First-principles data

AuCo2BiO4 (C2/m), -3% biaxial strain in the (001) plane / GGA-PBEsol / volume: 11.5 Å³ per atom
LiCu2P2 (I4/mmm, #139) / MACE-MPA-0 (machine-learned potential) / volume: 14.6 Å³ per atom [measured: volume = 14.43 Å³/atom (diffraction)]
TiTaNbN3 (P3m1, #156), at 10 GPa / PET-OMAD-S (machine-learned potential) / volume: 9.8 Å³ per atom
β-tin Si (I41/amd, #141) / GGA-PBEsol / volume: 15.0 Å³ per atom [measured: Si (Fd-3m): volume = 20.02 Å³/atom (298 K, diffraction)]